MACE-MPA-0 (machine-learned potential) predicts that CoTa5 (#123) has a K0 of 205 GPa. PET-OMat-S (machine-learned potential) predicts that CoFeB2 (#1) has a V/N of 7.9 A^3/atom. rVV10 predicts that MnVBaP2 (#119) (remark: doubtful; without LO-TO splitting) has a top zone-centre optical mode of 356 cm⁻¹. PBEsol predicts that PtPd2Sc3Li3Si3 (#44) has a V/N of 14.5 A^3/atom. PET-OMat-S (machine-learned potential) predicts that Pt5CoAl4 (P4/mmm) has an elastic tensor component C44 of 71.99 GPa, a ν_VRH of 0.371, a longitudinal wave velocity of the polycrystalline aggregate of 4.417 km s⁻¹, a polycrystalline transverse sound velocity of 1.999 km s⁻¹ and a Debye temperature (elastic) of 275.8 K. rVV10 predicts that In4Se5S3 (#8) (Cm configuration, 40% heteroatomic pairs) has a formation enthalpy of -0.40 eV per atom. SCAN gives CsNbCl6 (F-43m) a V/N of 33.3 A^3/atom. PBEsol gives BaPb3S4 (P4/mmm) a min. optical phonon freq. at Γ (imag. as negative) of -59.16 cm⁻¹. LDA predicts that In2ZnZr3 (#123) has a formation enthalpy of -0.39 eV per atom. M05-2X predicts that HgCd2O3 (#44) has a computed Eg of 3.08 eV. r²SCAN+SOC gives RhLuLiSb (#216) (same cell size and shape as LiScRhSb) an electron band mass of 0.38 m_e. r2SCAN predicts that Ni4B3 (#62) (9 GPa) has a lattice constant a of 11.72 angstrom, a b lattice parameter of 2.950 angstrom, a c-axis length of 6.448 angstrom, a volumetric mass density of 7.959 g/cm³, a mean nearest-neighbour distance of 1.968 angstrom and a shortest Ni–X distance (X in the first shell) of 1.987 angstrom. Experimentally, Ni4B3 (Pnma) has a = 11.954, b = 2.982, c = 6.568 Å (diffraction, on the paper's own axes). Experimentally, Ni4B3 (o-Ni4B3, orthorhombic, Pnma) at ambient pressure has a density of 7.55 g/cm³.